First-principles data

PET-OMat-S (machine-learned potential) run on monoclinic Ta₄WMo₃N₈ in C2/m, #12, +2.25% isotropic strain within the (010) plane finished: volume per atom = 10.8 Å³/atom
DFT (PBEsol) run on orthorhombic AuTe₂I in Pmma, #51, -1.2% isotropic strain within the (001) plane finished: volume per atom = 29.5 Å³/atom; vs measured: unstrained AuTe2I (Pmma): volume = 30.24 Å³/atom (diffraction)
SevenNet-l3i5 (machine-learned potential) run on NaBiS2 in R-3m finished: volume per atom = 24.4 Å³/atom
DFT (PBE) run on tetragonal RhAuPb₄ in I422, #97 finished: volume per atom = 25.5 Å³/atom
PET-OMat-S (machine-learned potential) run on orthorhombic FeCoPtNi in Pmmm, #47 finished: volume per atom = 12.4 Å³/atom
MACE-MPA-0 (machine-learned potential) run on rhombohedral TiWN₂ in R3̄m, #166, under 6 GPa finished: volume per atom = 9.7 Å³/atom
EAM (force field) run on trigonal CoFe in P3̄m1, #164, -1.5% isotropic strain within the (101̄0) plane finished: volume per atom = 11.2 Å³/atom; vs measured: unstrained CoFe (Pm-3m): volume = 11.66 Å³/atom (diffraction)
DFT (PBE) run on tetragonal NaLaTi₂S₆ in P4/mmm, #123 finished: volume per atom = 21.4 Å³/atom
DFT (PBEsol) run on MgNiO2 in R-3m, -1.2% biaxial strain in the (0001) plane finished: volume per atom = 8.9 Å³/atom
optB86b-vdW run on γ-copper monobromide, under uniaxial strain of +1% in the [111] direction finished: volume per atom = 22.8 Å³/atom; vs measured: unstrained CuBr (F-43m): volume = 23.03 Å³/atom (diffraction)
DFT-LDA run on V5B2Si in I4/mcm, +2% biaxial strain in the (001) plane finished: volume per atom = 11.0 Å³/atom; vs measured: unstrained V5B2Si (I4/mcm): volume = 11.38 Å³/atom (diffraction)
DFT (r2SCAN) run on rhombohedral AgCu₂Sn in R3m, #160, under 2 GPa finished: volume per atom = 15.5 Å³/atom
PET-OMAD-S+D3(BJ) (machine-learned potential) run on orthorhombic AgBiSCl₂ in Cmcm, #63 finished: volume per atom = 22.2 Å³/atom; vs measured: volume = 24.02 Å³/atom (diffraction)
r2SCAN+rVV10 run on trigonal SiGe₂C in P3m1, #156 finished: volume per atom = 16.1 Å³/atom
r2SCAN+D3(BJ) run on tetragonal TeSe₃ in P4/mmm, #123, under uniaxial strain of +0.8% in the [001] direction finished: volume per atom = 24.5 Å³/atom
SevenNet-l3i5 (machine-learned potential) run on Pb3SnTi2O9 in P4mm finished: volume per atom = 14.5 Å³/atom
PET-MAD-S 1.6+D3(BJ) (machine-learned potential) run on rhombohedral zinc tin trioxide in R3m, #160, +1.2% isotropic strain within the (0001) plane finished: volume per atom = 11.8 Å³/atom
DFT (PBEsol) run on Li2O in Pn-3m finished: volume per atom = 11.8 Å³/atom; vs measured: Li2O (Fm-3m): volume = 8.22 Å³/atom (diffraction)
GFN1-xTB (tight binding) run on rhombohedral In₃Al₂NP₄ in R3m, #160 finished: volume per atom = 22.6 Å³/atom
DFT-LDA run on trigonal BaAlSiH in P3m1, #156, +0.5% isotropic strain within the (0001) plane finished: volume per atom = 20.0 Å³/atom
DFT (PBE) run on rhombohedral NaNCO in R3m, #160, under uniaxial strain of +2.4% in the [0001] direction finished: volume per atom = 15.0 Å³/atom; vs measured: unstrained NaNCO (R3m): volume = 13.93 Å³/atom (diffraction)
DFT (PBE) run on cubic trihafnium tetranitride in I4̄3d, #220 finished: volume per atom = 15.4 Å³/atom
TPSS run on monoclinic SnGe₂O₆ in C2, #5, -1% isotropic strain within the (010) plane finished: volume per atom = 15.5 Å³/atom
DFT-LDA run on 1T-hafnium(IV) selenide finished: volume per atom = 23.2 Å³/atom
revPBE run on orthorhombic SrSnS₃ in Amm2, #38, under 4.5 GPa finished: volume per atom = 24.2 Å³/atom
DFT (PBE) run on RuCoAl2 in P4/mmm, at 9 GPa finished: volume per atom = 12.2 Å³/atom
rev-vdW-DF2 run on W3Ag in P2/m, at 5 GPa finished: volume per atom = 15.9 Å³/atom
PET-OMat-S+D3(BJ) (machine-learned potential) run on tetragonal yttrium orthoniobate in P4̄m2, #115, under 12 GPa finished: volume per atom = 10.9 Å³/atom; vs measured: YNbO4 (C2/c) at ambient pressure: volume = 12.22 Å³/atom (diffraction)
DFT (PBEsol) run on rhombohedral SiZrO₄ in R3̄m, #166 finished: volume per atom = 9.4 Å³/atom; vs measured: SiZrO4 (I41/amd): volume = 10.88 Å³/atom (diffraction)
PET-OMat-S (machine-learned potential) run on RuCo2NiSi8 in Cm, -1% uniaxial strain along [001] finished: volume per atom = 13.6 Å³/atom
DFT-LDA run on Ge2Bi2Te5 in Cm finished: volume per atom = 31.1 Å³/atom
GFN1-xTB (tight binding) run on alpha-gallia finished: volume per atom = 10.4 Å³/atom; vs measured: Ga2O3 (C2/m): volume = 10.44 Å³/atom (273 K, diffraction)